- zircon-type yttrium chromate(V), (110) surface, thickness t = 10.0 Å: BLYP electronic DOS in a window of about ±0.2 eV centered on the Fermi energy 0.567 states/eV per atom, spin polarisation of the electronic states near the Fermi level 99.72 %, largest single-site spin moment (m_max) 1.281 μ_B
- TaMo3Se4S2Te2 in Cm: HSE06+D3(BJ) theoretical band gap Eg 0.00 eV
- Sr₃Au₂In₇ in #12, (100) surface, thickness t = 10.0 Å: HSE electronic DOS in a window of about ±0.2 eV centered on the Fermi energy 0.430 states/eV per atom
- MgRh4Zn3 in R-3m: N12 electronic DOS in a window of about ±0.2 eV centered on the Fermi energy 0.698 states/eV per atom
- Na₂ThF₆ in #162, (112̄0) surface, thickness t = 11.3 Å: r²SCAN theoretical smallest direct gap 6.896 eV
- Zr₂ZnIn in #69: SOGGA electronic DOS in a window of about ±0.4 eV centered on the Fermi energy 0.746 states/eV per atom
- In₆TeS₂Se₃, 2D slab: GGA-PBEsol (remark: doubtful) ionisation energy 5.71 eV
- WMoS₂SeTe in #156, neutral point defect V_{Mo} (next to 6 Te), supercell size: 36 atoms, reference: pure elements: LDA (remark: doubtful: it includes the strain energy of another functional's geometry) ΔEf 2.64 eV
- Ru₂Co₃Ni₅Ag₆ in #1: GGA-PBEsol electronic DOS in a window of about ±0.4 eV centered on the Fermi energy 1.132 states/eV per atom, spin polarisation of the electronic states near the Fermi level -47.05 %, largest single-site spin moment (m_max) 1.816 μ_B, excess enthalpy over a mechanical mixture of Cm RuCo₄Ag₃ and Cm RuNi₄Ag₃ -1.361 meV per atom
- ZrTa₂Ir₉ in #123: OFR2 electronic DOS in a window of about ±0.4 eV centered on the Fermi energy 0.484 states/eV per atom
- Ge2Si5C5Sn2 in R3m, In substituting for Ge (site 2 of 2), 1 in 6: optPBE-vdW electronic DOS in a window of about ±0.4 eV centered on the Fermi energy 0.166 states/eV per atom
- Ge₃Sb₂Se₂Te₄ in #8, neutral point defect Se_{Ge} (site 2 of 3), supercell size: 33 atoms, reference: pure elements: SG4 (remark: doubtful: it includes the strain energy of another functional's geometry) ΔEf 1.00 eV
- Hf₅VRu₄ in #123, (101) surface, thickness t = 12.6 Å: r²SCAN (remark: not the ground state; doubtful) WF 3.76 eV
- CdHg₂ZnS₄ in #156: HSE theoretical widest DOS gap near the Fermi level EF 1.143 eV, theoretical energy gap between occupied and unoccupied states 1.143 eV
- BiB₂O₄F in #145: HSE theoretical widest DOS gap near the Fermi level EF 6.023 eV, theoretical energy gap between occupied and unoccupied states 6.023 eV [experiment: band gap 4.43 eV (powder, 295 K, UV-Vis diffuse reflectance)]
- BaSrAl2Nb2O10 in C2: r²SCAN volume 13.7 Å³/atom
- SrPuO₄ in #166, (112̄0) surface, thickness t = 3.9 Å: GGA-PBEsol magnetic moment per atom 0.33 μB/atom
- NbWSnS₆ in #8, 2D slab, 2 monolayers: vdW-DF3-opt2 electronic DOS in a window of about ±0.2 eV centered on the Fermi energy 0.391 states/eV per atom
- HfTiN₂ in #141, (001) surface, thickness t = 6.5 Å: GGA-PBEsol WF 2.50 eV
- Cu₂CrS₄, point defect Fe_{Cu} in a sheet, 1 out of 8: GGA-PBEsol ionisation energy 5.26 eV
- 6H-barium ruthenate: optPBE-vdW electronic DOS in a window of about ±0.4 eV centered on the Fermi energy 0.700 states/eV per atom
- indium antimonide, point defect Gd_{In}, with 25% gadolinium: GGA-PBEsol theoretical widest DOS gap near the Fermi level EF 0.439 eV, theoretical energy gap between occupied and unoccupied states 0.439 eV [experiment: undoped InSb (sphalerite, F-43m): band gap 0.17 eV (300 K, direct)]
- Nb₄CrN₅ in #87, (001) surface, thickness t = 8.6 Å: GGA-PBEsol WF 3.30 eV
- WMn₂Si in #65: LDA theoretical band gap Eg 0.00 eV
- Fe₅Sb₄ in #87, (110) surface, thickness t = 13.1 Å: PET-OMat-S (machine-learned potential) E_surf 0.37 J/m²
- LaPd₂Au in #51, (001) surface, thickness t = 6.8 Å: SOGGA (remark: doubtful: it includes the strain energy of another functional's geometry) E_surf 1.13 J/m²
- Hf₂ZrN in #65, point defect O_{N}, 1 out of 9: r2SCAN+SOC electronic DOS in a window of about ±0.4 eV centered on the Fermi energy 0.476 states/eV per atom
- TiAgAl₂ in #119, neutral point defect Nᵢ, supercell size: 36 atoms, reference: pure elements: SOGGA (remark: doubtful: it includes the strain energy of another functional's geometry) ΔEf -1.84 eV
- PdSe₂O₅ in #15, point defect Sb_{Se}, 1 out of 8: DD-r2SCANH theoretical energy gap between occupied and unoccupied states 1.692 eV, total spin moment per cell 1 μ_B, largest single-site spin moment (m_max) 0.412 μ_B
- GeSeTe in #24: revTPSS median energy of optical transitions 3.602 eV
- CoCuCrS₄ in #16: rVV10 mean interatomic distance between cobalt and its 4 nearest neighbouring atoms 2.203 Å
- TiMo11 in Cmmm, (010) surface, 13.2 Å film: r²SCAN WF 4.56 eV